Formula, Space group, System, Theory, Remark, Result, experiment
trigonal BeSrAsH, P3m1, -, MACE-MPA-0 (machine-learned potential), -, G_H 46.14 GPa; isotropic Young's modulus in the Voigt–Reuss–Hill (VRH) scheme 112.7 GPa; elastic stiffness c11 158.0 GPa; elastic stiffness c12 45.76 GPa; elastic stiffness c13 32.88 GPa; elastic stiffness c33 92.34 GPa, -
trigonal AlGa₃SbAs₃, P3m1, -, HSE06, -, lowest optical phonon frequency at Γ (imaginary shown as negative) 45.19 1/cm, -
rhombohedral perovskite potassium niobium oxide, -, biaxially strained by -2% in the (112̄0) plane, r2SCAN, -, volume 12.7 A^3/atom, unstrained KNbO3 (P4mm): volume = 12.98 Å³/atom (diffraction)
cubic BiLi₂Rb, Fm3̄m, -, PET-OMAD-S (machine-learned potential), -, "speed of sound (longitudinal, polycrystalline) 2.485 km s⁻¹; v_t (polycrystal) 1.216 km s⁻¹; θ_D from elastic constants 137.3 K", -
AgCuAl2, I-4m2, -, PBEsol, -, basal-plane ρλ 7.514 10⁻¹⁶ Ω m², -
In3Ga2B2Bi7, R3m, -, r2SCAN, -, formation energy per atom 0.34 eV/atom, -
trigonal Zn₂Mg₂S₃Se, P3m1, -, HSE06, -, lowest optical phonon frequency at Γ (imaginary shown as negative) 44.17 1/cm, -
cubic IrLiRb₂O₆, Fm3̄m, -, MS0, -, strong optical absorption onset E_onset at 10 μm⁻¹ 1.350 eV; optical reflectance for 589 nm light 53.91 %; refractive index at 589 nm 2.733; optical constant k at λ = 589 nm 3.127; refractive index at 193 nm 2.378; optical constant k at λ = 193 nm 0.633, -
tetragonal AlNi₂Sc, P4/mmm, -, PET-OMat-S (machine-learned potential), -, volume 13.9 A^3/atom, -
rhombohedral CdPbNa₂Cl₆, R3, -, OFR2, doubtful: it includes the strain energy of another functional's geometry, formation energy per atom -1.51 eV/atom, -
orthorhombic Zn₄MgS₃Te₂, Imm2, -, PBEsol, -, v_t (polycrystal) 2.311 km s⁻¹; θ_D from elastic constants 270.2 K, -
monoclinic Sn₂Ge₂SeS₂Te, Pm, -, r²SCAN+rVV10, -, mass density 5.258 g/cm³; avg. NN distance r_NN 2.560 Å; lattice constant a 4.717 Å; b-axis length 3.937 Å; c-axis lattice parameter 11.11 Å; lattice angle β of the conventional cell 90.06 °, -
tetragonal Ga₅InSc₄La₂, I4/mmm, -, PBEsol, -, density of electronic states g(E) within roughly 0.4 eV on either side of the Fermi level 0.594 states/eV per atom; G_H 34.58 GPa; isotropic Young's modulus in the Voigt–Reuss–Hill (VRH) scheme 89.53 GPa; max. Γ phonon freq. (computed cell) 249.6 1/cm; excess enthalpy over a mechanical mixture of P4/mmm LaSc₂In₃ and P4/mmm LaSc₂Ga₃ 13.44 meV/atom; Poisson's ratio (Voigt–Reuss–Hill average) 0.294, -
LuSi2TaO8, I-4m2, -, r2SCAN, -, formation energy per atom -3.23 eV/atom, -
trigonal Ti₂SSeTe₂, P3m1, biaxially strained by -2.4% in the (0001) plane, r²SCAN+rVV10, -, density of electronic states g(E) within roughly 0.2 eV on either side of the Fermi level 0.418 states/eV per atom; elastic strain energy 10.82 meV/atom; average in-plane stress (σ_xx + σ_yy)/2 (tensile > 0) -3.069 GPa, -
tetragonal Ti₂Zr₃Al, P4/mmm, -, WC, -, volume 19.5 A^3/atom, -
Ga4N3As, P3m1, +1.5% uniaxial strain along [1-100], r2SCAN, -, lattice constant a 3.396 Å; c-axis lattice parameter 11.23 Å; mass density 5.922 g/cm³; avg. NN distance r_NN 2.006 Å; minimum first-shell distance around As 2.291 Å; largest As–ligand distance in the first coordination shell 2.459 Å, -
trigonal Bi₂GeSb₂Te₇, P3̄m1, -, r²SCAN+rVV10, -, calculated energy gap 0.54 eV, -
tetragonal Mg₂PbGeBi₄, I4̄, -, r²SCAN+D3(BJ), -, formation energy per atom 0.06 eV/atom, -
monoclinic ordered Sn₀.₅Ge₀.₅Se₂, C2/m, -, N12-SX, -, calculated E_g^dir 1.128 eV, -
tetragonal Ir₂Mo₅Ta, P4̄m2, -, PBEsol, -, volume 15.3 A^3/atom, -
SnSi3Ge4, R3m, -, r2SCAN, -, lattice constant a 4.019 Å; c-axis lattice parameter 39.55 Å; mass density 4.443 g/cm³; avg. NN distance r_NN 2.422 Å, -
CaPbHf2O6, Imm2, -, HSE06, -, formation energy per atom -2.99 eV/atom, -
3C-SiC, F-43m, +1.5% shear strain between [110] and [001], r2SCAN, -, elastic strain energy 1.905 meV/atom; shear stress component 3.947 GPa, -